Computed values

Crystal, Space group, Method, Isotropic shear modulus [GPa], E_iso [GPa], Polycrystalline Poisson's ratio ν, Elastic stiffness c11 [GPa], Elastic stiffness c12 [GPa], Elastic stiffness c13 [GPa], measured
NaCaB₅O₆(OH)₆·5H₂O, No. 2, HSEsol, 20.7, 53.3, 0.285, 86.3, 19.4, 21.6, -
chalcopyrite ZnSnAs2, I-42d, MS2, 33.6, 85.1, 0.266, 89.3, 46.3, 45.8, Young's modulus = 98 GPa
CoS2, Pa-3, OFR2, 75.1, 188, 0.252, 221, 78.6, 78.6, -
CoPt₃, No. 221, BEEF-vdW, 84.6, 223, 0.319, 285, 165, 165, "C11 = 297 GPa (L12 ordered (Cu3Au type), single crystal, 300 K, inelastic neutron scattering)"
alpha-NbO2, I41/a, revTPSS, 82.0, 219, 0.337, 368, 106, 176, "shear modulus = 97.19 GPa (tetragonal, 296 K, Hill average from single-crystal constants, ultrasonic pulse), Poisson's ratio = 0.318 (tetragonal, 298 K, Hill average from single-crystal constants, ultrasonic pulse), C11 = 433 GPa (low-temperature phase (distorted rutile), at low temperature), C12 = 93 GPa (low-temperature phase (distorted rutile), at low temperature), C13 = 171 GPa (low-temperature phase (distorted rutile), at low temperature)"
Mn3Al2Si3O12, Ia-3d, HSEsol, 96.1, 246, 0.279, 318, 119, 119, "shear modulus = 96.3 GPa (Brillouin scattering), Poisson's ratio = 0.274 (garnet, 298 K, Hill average from single-crystal constants, resonance), C11 = 309.5 GPa (spessartite, garnet, single crystal, 298 K, 95 mol% spessartite), C12 = 114 GPa (295 K, Brillouin scattering)"
cubic AsB, No. 216, r²SCAN0, 146, 331, 0.134, 309, 71.7, 71.7, "shear modulus = 128 GPa (cubic), Young's modulus = 388 GPa (cubic, single crystal), Poisson's ratio = 0.22 (cubic), C11 = 285 GPa (cubic, single crystal, 298 K), C12 = 79.5 GPa (zinc blende, single crystal, from C11 and literature bulk modulus)"
C54 Si₂Ti, No. 70, optB86b-vdW, 113, 269, 0.189, 311, 28.6, 85.1, "shear modulus = 116.9 GPa (single crystal, Hill average of Nakamura's measured elastic constants), Young's modulus = 250 GPa, Poisson's ratio = 0.24"